Crystal, Symmetry, Case, Method, Remark, Result, experiment
RuNiGeSi, Pm, -, DFT-LDA, doubtful, electronic DOS in a window of about ±0.2 eV centered on the Fermi energy 0.270 states/eV per atom, -
Ga4S3Te3, Cm, -, PBE+D3(BJ), -, formation energy per atom -0.41 eV atom⁻¹, -
KInCr2F10, Pmma, -, PBE+U, -, net magnetization 0.00 μB/atom, -
Cr3Si-type Mo3Os, -, -, DFT (PBE), -, electronic DOS in a window of about ±0.2 eV centered on the Fermi energy 1.063 states/eV per atom, -
Sr2GeSi2O8, P4bm, -, DFT (PBE), -, formation energy per atom -2.57 eV atom⁻¹, -
LaYNi2O6, P4/mmm, -, SevenNet-0 (machine-learned potential), -, lowest zone-center optical phonon frequency (negative if imaginary) -132.5 cm-1, -
In3GaSe2S2, P3m1, -1.2% biaxial strain in the (0001) plane, PBE+D3(BJ), -, cell volume per atom 26.0 Å³/atom, -
anatase TiO2, -, +1% uniaxial strain along [110], Buckingham (force field), -, cell volume per atom 11.4 Å³/atom, unstrained TiO2 (I41/amd): volume 12.01 Å³/atom (diffraction)
MoSi4C5, P3m1, -1.5% uniaxial strain along [0001], DFT (PBEsol), -, a-axis lattice constant 3.095 Å; lattice constant c 12.90 Å; mass density 4.166 g cm⁻³; avg. NN distance r_NN 1.894 Å; shortest center-to-vertex distance in the Mo coordination polyhedron 1.999 Å; maximum first-shell bond length around molybdenum 2.078 Å, -
SrTiO3, P4mm, -, DFT (PBEsol), doubtful, directionally averaged hole effective mass (harmonic mean) 1.152 m_0, -
ordered Sn2.25Si0.75O4, C222, -, SCAN, -, m_e* 0.49 m_0, -
MoSbBr, P-6m2, -, PBE+D3(BJ), -, formation energy per atom 0.04 eV atom⁻¹, -
ordered Si0.625Ge0.375, P-43m, -1.2% biaxial strain in the (111) plane, MACE-MPA-0 (machine-learned potential), -, cell volume per atom 21.0 Å³/atom, -
antiperovskite Na3OI, -, +2.4% biaxial strain in the (001) plane, GW (G0W0@PBE), -, calculated lowest direct band-gap energy E_dir 3.021 eV, -
La2CoTi3O10, I-4m2, -, DFT (PBEsol), -, net magnetization 0.19 μB/atom, -
Cd5PbTe6, C2/m, -, PW91, doubtful: it includes the strain energy of another functional's geometry, formation energy per atom -0.31 eV atom⁻¹, -
Pt4S3Se3Te2, Pm, -, PBE+D3(BJ), -, shortest center-to-vertex distance in the Te coordination polyhedron 2.635 Å; maximum first-shell bond length around tellurium 2.670 Å, -
LiBGeO4, I-4, +1.5% shear strain between [110] and [001], r2SCAN+rVV10, -, calculated bandgap 5.12 eV, -
CdBr2, -, 2D form, DFT (PBEsol), -, calculated bandgap 3.12 eV, -
GaAlNBi, Pmm2, -, r2SCAN meta-GGA, -, cell volume per atom 19.5 Å³/atom, -
TiBi2S6, Fdd2, -1.5% biaxial strain in the (001) plane, DFT (PBE), -, a-axis lattice constant 7.261 Å; cell parameter along the b axis 16.73 Å; lattice constant c 20.68 Å; mass density 3.480 g cm⁻³; avg. NN distance r_NN 2.246 Å; shortest center-to-vertex distance in the Bi coordination polyhedron 2.506 Å, -
CSi5, P3m1, -, DFT (PBE), -, elastic stiffness coefficient c33 257.2 GPa; elastic stiffness coefficient c44 61.39 GPa; ν_H 0.238; H_V (empirical estimate) 9.389 GPa; isotropic aggregate V_P 8.535 km/s; transverse acoustic velocity v_T in polycrystalline form 5.003 km/s, -
Fe3Co10Pt, P3m1, -2% biaxial strain in the (0001) plane, DFT (PBEsol), -, lattice strain perpendicular to the (0001) planes 1.141 %, -
Cd3HgSTe3, Imm2, -, revPBE+D3, -, cell volume per atom 31.8 Å³/atom, -